{"compound": "rutile tin dioxide", "space_group": "P4₂/mnm, tetragonal", "system": "evaluated at temperature T = 300 K", "method": "r2SCAN meta-GGA", "κ_lat (a axis) [W/m·K]": 39, "b-axis lattice thermal conductivity [W/m·K]": 39, "κL,c [W/m·K]": 60, "observed": "thermal conductivity = 55 W/(m K) (rutile, in the basal plane), thermal conductivity = 98 W/(m K) (along c, 300 K)"}